Calculations on GaZnAu<sub>4</sub>Sc<sub>2</sub> [#123] (same cell size and shape as Sc<sub>2</sub>Rh<sub>4</sub>ZnGa) with r²SCAN yield a N(E) within ~0.2 eV of E<sub>F</sub> of 0.394 states/eV per atom.
With r²SCAN, we obtain for Co4N [Pm-3m] (+2% uniaxial strain along [111]) an a-axis lattice constant of 3.711 Å, a D<sub>calc</sub> of 8.122 g/cm3, a mean nearest-neighbour distance of 2.004 Å, a shortest center-to-vertex distance in the Co coordination polyhedron of 1.855 Å, a longest Co–X distance (X = first-shell neighbor) of 2.648 Å and a mean transverse strain ε<sub>trans</sub> of -0.756 %. Experimentally, unstrained Co4N (Pm-3m) has a = 3.738 Å.
Calculations on Sc2InBN4 [Pm] with SevenNet-l3i5 (machine-learned potential) (remark: without LO-TO splitting) yield an ω<sub>max</sub>(Γ) of 1048 cm^-1.
Calculations on Ca2LaN2 [R-3m] with HSE06+D3(BJ) yield an E<sub>form</sub> of -1.08 eV per atom.
Calculations on NaMgSb [P4/nmm] with GGA-PBEsol yield an average volume per atom of 27.1 Å3/atom. In experiments on it, the volume is 27.57 Å³/atom (diffraction).
Calculations on InY<sub>7</sub>O<sub>12</sub> [#6] with HSE yield a calculated bandgap of 3.97 eV.
With PET-OMat-S (machine-learned potential), we obtain for Fe8Co2SnSi [I4/mmm] (remark: without LO-TO splitting) an ω<sub>max</sub>(Γ) of 303 cm^-1.
Calculations on PdZrBa<sub>2</sub>O<sub>6</sub> [#225] with r2SCAN+D3(BJ) (remark: doubtful) yield a m<sub>e</sub>* of 0.38 m₀.
With CHGNet 0.3.0 (machine-learned potential), we obtain for MoTiGe<sub>2</sub>Si<sub>2</sub> [#38] (uniaxial [001] strain of +2%) (remark: without LO-TO splitting) an ω<sub>max</sub>(Γ) of 260 cm^-1.
Calculations on Ga<sub>2</sub>B<sub>2</sub>AsBi<sub>3</sub> [#5] with HSE yield a N(E) within ~0.2 eV of E<sub>F</sub> of 0.004 states/eV per atom.
With r²SCAN, we obtain for Al<sub>2</sub>In<sub>3</sub>AsSb<sub>4</sub> [#160] (under 1 GPa) an average volume per atom of 30.9 Å3/atom.
With HLE17, we obtain for Mg<sub>3</sub>CdS<sub>3</sub>Se [#25] a m<sub>e</sub>* of 0.31 m₀.
With DFT-LDA, we obtain for Pb<sub>2</sub>HfGeO<sub>8</sub> [#35] (remark: doubtful: the gap is so narrow that the bands may be inverted) a m<sub>e</sub>* of 0.18 m₀.
Calculations on WNbTa<sub>4</sub> [#12] with r²SCAN (remark: without LO-TO splitting) yield an ω<sub>max</sub>(Γ) of 210 cm^-1.
With r²SCAN, we obtain for Ti<sub>3</sub>Si<sub>5</sub> [#189] (same cell size and shape as Sc<sub>3</sub>Si<sub>5</sub>) a N(E) within ~0.2 eV of E<sub>F</sub> of 0.739 states/eV per atom.
With B3PW91, we obtain for CdI2-type HfS<sub>2</sub> (+0.5% (0001) biaxial strain) a calculated bandgap of 2.38 eV. Experiment gives unstrained HfS2 (1T octahedral layered, P-3m1) a band gap of 1.96 eV.
Calculations on TaSi2 [Cmcm] (on the lattice of ZrSi2) with MACE-MPA-0 (machine-learned potential) yield a frequency of the lowest Γ-point optical mode (negative values denote imaginary frequencies) of 26.13 cm^-1.
With r²SCAN, we obtain for RhCoCs<sub>2</sub>S<sub>4</sub> [#44] an average volume per atom of 29.0 Å3/atom.
With PET-OMat-S (machine-learned potential), we obtain for BaAs [#189] (remark: without LO-TO splitting) an ω<sub>max</sub>(Γ) of 225 cm^-1.
Calculations on Mo<sub>4</sub>WNb<sub>3</sub> [#123] with HISS yield a calculated bandgap of 0.00 eV.
Calculations on CaK<sub>2</sub>I<sub>2</sub>Br<sub>2</sub> [#8] with r²SCAN yield an average volume per atom of 37.8 Å3/atom.
Calculations on La4Zn3Ga [R-3m] with r²SCAN (remark: without LO-TO splitting) yield an ω<sub>max</sub>(Γ) of 123 cm^-1.
Calculations on SnAg<sub>2</sub>CdS<sub>4</sub> [#82] with OFR2 (remark: doubtful: it includes the strain energy of another functional's geometry) yield an E<sub>form</sub> of -0.42 eV per atom. In the lab, SnAg2CdS4 (phase not stated) shows a formation enthalpy of -383.3 kJ/mol (298 K).
Calculations on InScLiCa [#216] with RPA@r2SCAN yield an E<sub>form</sub> of -0.23 eV per atom.